Calculated properties

compound & space group & case & experiment & method & result \\
\hline
InAlPSb & P3m1 & - & - & PBEsol & shear modulus (Hill average) 28.72 GPa; Young's modulus (Hill average) 74.08 GPa; elastic constant C11 100.7 GPa; elastic constant C12 41.90 GPa; elastic constant C13 30.63 GPa; elastic constant C33 121.6 GPa \\
PbSnSSe & R3m & - & - & PET-OMAD-S (machine-learned potential) & bulk modulus 53 GPa \\
KO & P63/mmc & - & - & PBEsol & shear modulus (Hill average) 16.25 GPa; Young's modulus (Hill average) 41.63 GPa; elastic constant C11 72.48 GPa; elastic constant C12 45.13 GPa; elastic constant C13 15.04 GPa \\
AlB2-type NbB2 & P6/mmm & - & - & MS2 & density of states within about 0.4 eV of the Fermi level 0.328 states/eV per atom \\
RhCuAl2 & Fm-3m & - & - & PET-OMAD-S (machine-learned potential) & volume 13.0 Å³/atom \\
Cu & Fm-3m & -2.25% biaxial strain in the (001) plane & unstrained Cu (Fm-3m): plasma energy 8.4 eV (300 K, infrared Drude fit), plasma energy 9.3 eV (bulk, Drude parameter), plasma energy 8.7 eV (Drude fit with constant interband permittivity) & PBEsol & density of states within about 0.2 eV of the Fermi level 0.296 states/eV per atom; mean Fermi velocity 10.92 10⁵ m/s; Drude plasma energy (mean over directions) 9.156 eV; Drude plasma energy (in the basal plane) 9.137 eV; Drude plasma energy (along c) 9.192 eV; resistivity times mean free path, ρλ (mean over directions) 6.430 10⁻¹⁶ Ω m² \\
Li2AuGa & F-43m & - & - & PBEsol & elastic constant C44 59.80 GPa; Poisson's ratio (Hill average) 0.302 \\
La2O2Te & I4/mmm & (001) biaxial strain, ε = +4.5% & - & PBEsol & computed smallest direct gap 2.151 eV \\
zinc blende ZnS & - & +3% strain along the [001] axis, no transverse cell relaxation & unstrained ZnS (zincblende, F-43m): electron mass 0.34 m_e (average mass at zone centre) & LDA & mean electron mass 0.16 m_e \\
HfB & Fm-3m & on the lattice of HfC & - & r²SCAN & density of states within about 0.2 eV of the Fermi level 0.460 states/eV per atom; mean Fermi velocity 7.804 10⁵ m/s \\
Rb3KI4 & Pm-3m & - & - & PBE & longitudinal speed of sound in a polycrystal 2.237 km/s; transverse speed of sound in a polycrystal 1.244 km/s; elastic Debye temperature 110.9 K \\
AlB2-type TaB2 & - & under uniaxial strain of -2.4% in the [11-20] direction & unstrained TaB2 (P6/mmm): volume 8.93 Å³/atom (diffraction) & PBEsol & volume 8.9 Å³/atom \\